Calculated properties

According to r2SCAN+rVV10, Rh2KTe2 in I4/mmm (no spin) has a modulus of rigidity of 21.1 GPa and a Young's modulus of 55.2 GPa. At the GGA-PBE level, CrF3·H2O in Cmcm shows a volume per atom of 11 Å^3/atom. At the r²SCAN level, GaBa2Si3 in P6/mmm shows a volume per atom of 26 Å^3/atom. At the r2SCAN+rVV10 level, BiSrNa in F-43m shows an E_form of -0.8 eV/atom. According to r2SCAN+U fit to orders, CdFeOCl3 in P2/m (transition: Néel) has a θCW (fit to energies of magnetic configurations) of -1416 K, a width of the magnon spectrum from mapping the energies of magnetic orders onto a spin model of 138 meV and a spin-wave velocity (total-energy mapping) of 63.2 km s⁻¹. According to r²SCAN, MoBP in P6_3mc (no spin) has an E_form of 0.3 eV/atom. According to r2SCAN+U, Li2Co2P3O11 in P1 (element: Li) has an average Li binding energy of 4.81 eV/atom, an average voltage for full Li extraction of 4.81 V, a volume expansion on Li insertion, relative to the empty host of -2.3 %, an energy above competing phases after complete Li removal of 94 meV/atom and an average voltage for complete lithium deintercalation of 4.81 V. At the derived from r2SCAN and from the RPA on formation and cohesion (on PBE's orbitals) level, AlBaH5 in Pna2_1 shows a RPA correction to E_form of 0.02 eV/atom. At the GGA-PBE level, CeZnSi in P63/mmc shows a magnetization M of 0.0 μ_B/atom. At the r²SCAN level, MoVKO6 in Pnma shows a volume per atom of 14 Å^3/atom. According to r2SCAN+rVV10, Cu2Mn3O8 in C2/m has a volume per atom of 10 Å^3/atom. In the lab, it shows a volume of 10.04 Å³/atom (diffraction). At the r²SCAN level, Lu2NbO6H in P1 shows a volume per atom of 12 Å^3/atom. According to r2SCAN+rVV10, HgPd2Te in Fm-3m has a modulus of rigidity of 12 GPa and a Young's modulus of 34 GPa. According to r²SCAN, Na3Cr2MoO6 in C2/m has a volume per atom of 11 Å^3/atom. According to r2SCAN+rVV10, Fe2AgNaSe4 in Cm has a maximum atomic magnetic moment μ_max of 3.44 μB, a Js of 0.00 T and an E(lowest non-FM order) − E(FM) of -379.4 meV per magnetic atom. At the r2SCAN+U level, Mo3InLiO8 in P3m1 shows a density of 6.23 g/cc and a ΔE vs. competing phases of 72 meV/atom. At the r²SCAN level, AlLiSi2O6 in C222 shows a volume per atom of 13 Å^3/atom. Measurements on AlLiSi2O6 (C2/c) find a volume of 9.73 Å³/atom (293 K, diffraction). At the r2SCAN+rVV10 level, ScCuS2 in P3m1 shows a volume per atom of 18 Å^3/atom. Experimentally, it has a volume of 18.40 Å³/atom (diffraction). At the r²SCAN level, ScLiS2 in R-3m shows a volume per atom of 18 Å^3/atom. According to r²SCAN, U2BC2 in I4/mmm has a magnetization M of 0.0 μ_B/atom. According to PBEsol+DMFT at 600 K, paramagnetic, CoCaO2 in Fd-3m (double counting: following, kelvin: 600) has a theoretical paramagnetic-phase band gap from dynamical mean-field theory of 4.4 eV, a largest long-time local moment (z component, paramagnetic DMFT) of 2.9 μB and a largest equal-time local moment ⟨m_z²⟩^(1/2) from dynamical mean-field theory (DMFT) of 2.91 μB. At the r2SCAN+U level, CdYO2Cl in P3m1 shows a volume per atom of 17 Å^3/atom. At the HSE level, BiLuCl3F3 in P-6 shows a theoretical band gap Eg of 4.7 eV. According to r²SCAN, CrLiSe2 in Pnnm (remark: the magnetic order is undecided) has a maximum atomic magnetic moment μ_max of 2.94 μB, a Js of 0.49 T, an abs(P(EF)) of 97 % and an E(lowest non-FM order) − E(FM) of 0.0 meV per magnetic atom. At the r²SCAN level, PdMgLiSb in F-43m shows a density of 6.27 g/cc, a ΔE vs. competing phases of 91 meV/atom, a cohesive energy (E_coh) of 3.09 eV/atom and a total density of states (TDOS) at EF of 0.10 per eV per atom. At the PBEsol+DMFT at 600 K with a fixed double counting, paramagnetic level, Zn2Co3Y in P6/mmm (double counting: fixed, kelvin: 600) shows a theoretical paramagnetic-phase band gap from dynamical mean-field theory of 0.0 eV, a DFT+DMFT mass enhancement factor of 2.2, an electronic specific heat coefficient γ per formula unit from dynamical mean-field theory of 74.5 mJ/(mol K²), a largest long-time local moment (z component, paramagnetic DMFT) of 0.7 μB and a largest equal-time local moment ⟨m_z²⟩^(1/2) from dynamical mean-field theory (DMFT) of 1.52 μB. According to r2SCAN+U, Ca2CoFeO6 in P21/c has a maximum atomic magnetic moment μ_max of 3.09 μB, a Js of 0.77 T, an abs(P(EF)) of 100 % and an E(lowest non-FM order) − E(FM) of 38 meV per magnetic atom. At the GGA-PBE level, CeCs2I6 in Fm-3m shows a magnetization M of 0.0 μ_B/atom. At the DD-RSH-CAM with spin-orbit coupling level, HfONH in Pnma shows a theoretical band gap Eg of 5.1 eV. At the r²SCAN level, AgLa2O4 in I4/mmm shows an E_form of -2.5 eV/atom. At the GGA-PBE level, ScFe6Co6 in C2/m shows a volume per atom of 12 Å^3/atom. According to spin-polarised G₀W₀@r2SCAN, CrMnLi2O4 in C2/m (start: r²SCAN) has an E(lowest empty d) − E_CBM (G0W0, r2SCAN starting point) of 0.00 eV.